Simulation summary

1. 3C-GaP: DFT (PBE) polycrystalline P-wave velocity 6.065 km s⁻¹, transverse acoustic velocity vT in polycrystalline form 3.603 km s⁻¹, Debye temperature from elastic wave velocities 431.6 K; vs lab value: longitudinal speed of sound 6.32 km/s (298 K), transverse speed of sound 3.75 km/s, Debye temperature 445 K (cubic, 300 K)
2. ordered In0.5Ga0.5P0.25As0.5Sb0.25 in Pm, monoclinic: MACE-MPA-0 (machine-learned potential) polycrystalline P-wave velocity 4.109 km s⁻¹, transverse acoustic velocity vT in polycrystalline form 2.194 km s⁻¹, Debye temperature from elastic wave velocities 242.0 K
3. Pb6Te2SSe3 in Cm, monoclinic: DFT (PBE) polycrystalline P-wave velocity 2.410 km s⁻¹, transverse acoustic velocity vT in polycrystalline form 1.348 km s⁻¹, Debye temperature from elastic wave velocities 138.9 K
4. L12 AuPd3: DFT (PBEsol) polycrystalline P-wave velocity 4.371 km s⁻¹, transverse acoustic velocity vT in polycrystalline form 1.968 km s⁻¹, Debye temperature from elastic wave velocities 267.2 K
5. diamond-cubic Ge in Fd-3m, cubic: PET-MAD-S 1.6 (machine-learned potential) polycrystalline P-wave velocity 4.537 km s⁻¹, transverse acoustic velocity vT in polycrystalline form 2.618 km s⁻¹, Debye temperature from elastic wave velocities 304.3 K; vs lab value: longitudinal speed of sound 5400 m/s, transverse speed of sound 3.26 km/s, Debye temperature 375 K (0 K, from elastic constants)
6. Nb3Sb in Pm-3n: SevenNet-0 (machine-learned potential) polycrystalline P-wave velocity 5.607 km s⁻¹, transverse acoustic velocity vT in polycrystalline form 2.831 km s⁻¹, Debye temperature from elastic wave velocities 355.8 K; vs lab value: Debye temperature 345 K (by calorimetry)
7. ordered Sc0.6In0.2Ga0.2N in R3m, rhombohedral: DFT (LDA) polycrystalline P-wave velocity 7.964 km s⁻¹, transverse acoustic velocity vT in polycrystalline form 4.437 km s⁻¹, Debye temperature from elastic wave velocities 665.8 K
8. ordered Sn0.5Si0.25Ge0.25O2 in Immm, orthorhombic: DFT (PBEsol) polycrystalline P-wave velocity 7.790 km s⁻¹, transverse acoustic velocity vT in polycrystalline form 4.289 km s⁻¹, Debye temperature from elastic wave velocities 652.7 K